Simulation summary

- θ-Al₂Cu, under an applied pressure of 1.5 GPa: LDA volume 13.8 Å³/atom; vs observed: Al2Cu (I4/mcm) at ambient pressure: volume 14.96 Å³/atom (diffraction)
- brucite (MgH₂O₂), [112̄0], [11̄00] shear strain component = +1.2%: PBE+D3(BJ) calculated smallest direct gap 4.464 eV
- Heusler HfNi2Al (Fm-3m): PBEsol bulk modulus 175 GPa
- rhombohedral InGaN₂ (R3̄m, rhombohedral): WC (remark: doubtful) hole mass (harmonic mean over directions) 0.606 m_e
- rhombohedral ScAlN₂ (R3m, rhombohedral): PBE (remark: doubtful) mean electron mass 1.84 m_e
- half-Heusler MgAuSn (F-43m): LDA volume 21.4 Å³/atom; vs observed: volume 21.95 Å³/atom (diffraction)
- zinc-blende ZnSe (F-43m): r2SCAN mean electron mass 0.13 m_e; vs observed: electron mass 0.17 m_e (cubic)
- orthorhombic AgMo (Cmme, orthorhombic): EAM (force field) lowest optical phonon at the zone centre (negative if imaginary) 29.55 cm⁻¹